Computed values

zinc-blende GaN (F4̄3m, no. 216) was studied in CHGNet 0.3.0 (machine-learned potential), where its volume per atom equals 11.7 Å³/atom. In experiments on GaN (P63mc), the volume is 11.52 Å³/atom (diffraction). NiTe (R3̄m, no. 166) was studied in LDA, where its volume per atom equals 19.9 Å³/atom. Experimentally, NiTe (P63/mmc) has a volume of 18.15 Å³/atom (diffraction). CsRb₃Se₆ (Cm, no. 8) was studied in PBEsol, where its volume per atom equals 33.1 Å³/atom. Within rev-vdW-DF2, Zr₂CN (P4/mmm, no. 123) is found to have a volume per atom of 12.5 Å³/atom.